## CuAl intermetallic (R-3m)
PBEsol results
mean density of states in a window of roughly ±0.2 eV centred on E<sub>F</sub>: 0.328 states/eV per atom
Fermi-surface average of v<sub>F</sub>: 9.237 10⁵ m/s
energy per atom referenced to the Cmcm structure: 72.31 meV atom⁻¹

## C2H6O6 (P21/c), at 6 GPa
rVV10 results
remark: without LO-TO splitting
ω<sub>max</sub>(Γ): 3006 cm⁻¹
measured: C2H6O6 (P21/c) at ambient pressure: highest zone-centre phonon = 3498 cm⁻¹ (295 K, polarized infrared reflectance)

## C<sub>29</sub>H<sub>23</sub>OP (Cc), at 2 GPa
PET-OMAD-S+D3(BJ) (machine-learned potential) results
lowest ω<sub>opt</sub>(Γ) (< 0 if imaginary): 39.07 cm⁻¹

## Pt<sub>4</sub>NiAg intermetallic (P4/mmm), no spin
r2SCAN results
mean density of states in a window of roughly ±0.4 eV centred on E<sub>F</sub>: 1.155 states/eV per atom
ΔE relative to the ferromagnetic (FM) start: 208.3 meV per Ni atom

## lanthanum yttrium nickel germanide LaYNi<sub>2</sub>Ge<sub>4</sub> (Amm2), -0.75% biaxial strain in the (001) plane
BLYP results
mean density of states in a window of roughly ±0.2 eV centred on E<sub>F</sub>: 0.445 states/eV per atom

## Sb<sub>4</sub>S<sub>2</sub>TeSeCl<sub>4</sub> (Cm)
r2SCAN+D3(BJ) results
formation energy per atom: -0.59 eV per atom

## Hf<sub>3</sub>NiRh<sub>2</sub> intermetallic (P4/mmm)
HSE06 results
remark: doubtful: it includes the strain energy of another functional's geometry
formation energy per atom: -0.81 eV per atom

## SnGe<sub>3</sub>Se<sub>3</sub>Te (Amm2), +1% biaxial strain in the (100) plane
PBEsol results
theoretical bandgap: 0.00 eV

## YCo2Si2 (I4/mmm), at 5 GPa
vdW-DF-C09 results
mean density of states in a window of roughly ±0.2 eV centred on E<sub>F</sub>: 0.571 states/eV per atom

## CaH<sub>2</sub>S<sub>2</sub> (P-3m1)
HSE06+BSE results
binding energy E<sub>b</sub> of the lowest-energy direct exciton: 1.014 eV
energy of the lowest optically active exciton: 4.089 eV
refractive index at λ = 589 nm from the Bethe–Salpeter equation: 2.055

## AuPd<sub>2</sub>NiSn<sub>2</sub> intermetallic (P3m1)
AM05 results
formation energy per atom: -0.35 eV per atom

## TiPt<sub>2</sub>S<sub>2</sub>Se<sub>4</sub> (P-3m1)
LAK results
mean density of states in a window of roughly ±0.2 eV centred on E<sub>F</sub>: 0.249 states/eV per atom

## tantalum osmium silver oxide TaOsAgO<sub>6</sub> (P312)
optB88-vdW results
mean density of states in a window of roughly ±0.2 eV centred on E<sub>F</sub>: 0.518 states/eV per atom
spin polarization near E<sub>F</sub>: 16.00 %
largest local magnetic moment (spin contribution): 0.917 Bohr magnetons

## zirconium silicide Zr<sub>5</sub>Si<sub>4</sub> (R-3m)
SG4 results
mean density of states in a window of roughly ±0.2 eV centred on E<sub>F</sub>: 0.342 states/eV per atom

## zirconium digermanide (ZrGe<sub>2</sub>) (P6<sub>2</sub>22)
r2SCAN results
volume per atom: 18.1 Å³/atom
measured: ZrGe2 (Cmcm): volume = 17.78 Å³/atom (diffraction)

## WMn2 (Fd-3m)
vdW-DF3-opt1 results
mean density of states in a window of roughly ±0.2 eV centred on E<sub>F</sub>: 1.188 states/eV per atom

## ScIrCoSn intermetallic (F-43m)
HSE06 results
theoretical bandgap: 0.00 eV

## NbPt2 (Fd-3m)
PET-OMat-S (machine-learned potential) results
bulk elastic modulus: 234 GPa

## cobalt thiogallate (CoGa<sub>2</sub>S<sub>4</sub>) (I-4), spins parallel
PBEsol+U results
total magnetic moment per atom: 0.43 μ_B/atom

## MgPo (F-43m)
PET-MAD-S 1.6 (machine-learned potential) results
formation energy per atom: -0.78 eV per atom

## orthorhombic barium silicide, at 4 GPa
r2SCAN results
volume per atom: 26.8 Å³/atom
measured: BaSi2 (Pnma) at ambient pressure: volume = 29.03 Å³/atom (diffraction)

## cesium silver phosphide Cs<sub>3</sub>Ag<sub>3</sub>P<sub>2</sub> (R-3m)
PBEsol results
theoretical bandgap: 1.43 eV

## iridium germanide IrGe (Pnma), at 12 GPa
PBEsol results
volume per atom: 14.6 Å³/atom
measured: IrGe (Pnma) at ambient pressure: volume = 15.37 Å³/atom (diffraction)

## calcium lead bismuth oxide Ca<sub>2</sub>PbBiO<sub>6</sub> (R3), -0.5% biaxial strain in the (10-10) plane
PBEsol results
mean density of states in a window of roughly ±0.2 eV centred on E<sub>F</sub>: 0.217 states/eV per atom
strain energy: 0.486 meV atom⁻¹
direction-averaged in-plane stress σ<sub>ip</sub> (positive for tension): -0.842 GPa

## UPt<sub>2</sub>In intermetallic (I4/mmm), +1% biaxial strain in the (001) plane
rev-vdW-DF2 results
mean density of states in a window of roughly ±0.4 eV centred on E<sub>F</sub>: 1.565 states/eV per atom
largest local magnetic moment (spin contribution): 1.553 Bohr magnetons

## Hf<sub>5</sub>Zn<sub>3</sub> intermetallic (P4/mmm)
r2SCAN results
volume per atom: 19.0 Å³/atom

## Mn<sub>2</sub>Fe<sub>3</sub>Sn<sub>3</sub> intermetallic (Pmmm)
PBEsol results
total magnetic moment per atom: 1.33 μ_B/atom

## RaCaScPO<sub>6</sub> (F-43m)
PET-MAD-S 1.6 (machine-learned potential) results
bulk elastic modulus: 178 GPa

## Ni<sub>3</sub>GeS<sub>4</sub> (Pmm2)
HISS results
volume per atom: 16.2 Å³/atom

## yttrium molybdenum copper oxide YMo<sub>4</sub>Cu<sub>3</sub>O<sub>12</sub> (Im-3)
PBEsol results
bulk elastic modulus: 230 GPa

## MoAu<sub>8</sub> intermetallic (I4/mmm)
SevenNet-0 (machine-learned potential) results
C<sub>44</sub>: 18.78 GPa
Poisson's ratio from the Hill-averaged bulk and shear moduli: 0.460
longitudinal sound velocity v<sub>l</sub> (polycrystalline): 2.987 km s⁻¹
S-wave velocity of the polycrystalline material: 0.809 km s⁻¹
θ<sub>D</sub> from the mean sound velocity: 105.8 K

## scandium iridium palladium boride ScIrPdB<sub>2</sub> (I-4m2), on the lattice of ScIrCoB2
HSE06 results
mean density of states in a window of roughly ±0.2 eV centred on E<sub>F</sub>: 0.219 states/eV per atom
shear modulus (VRH average): 170.6 GPa
Young's modulus (Voigt–Reuss–Hill average): 436.2 GPa
C<sub>11</sub>: 514.9 GPa
C<sub>12</sub>: 293.9 GPa
C<sub>13</sub>: 207.9 GPa